Computed values

cubic tripotassium bismuthide, pressure: 0.5 GPa
functional: LDA
calculated lowest direct bandgap: 0.550 eV

NbSiAs (P4/nmm)
functional: r2SCAN+SOC
V/N: 16.2 Å^3/atom
experimental value: volume 16.04 Å³/atom (diffraction)

zinc blende beryllium selenide
functional: r2SCAN
V/N: 17.2 Å^3/atom

ordered Sc0.5Al0.5N (R-3m), [0001]–[11-20] shear strain: +3.38%
functional: PBEsol
bulk modulus: 232 GPa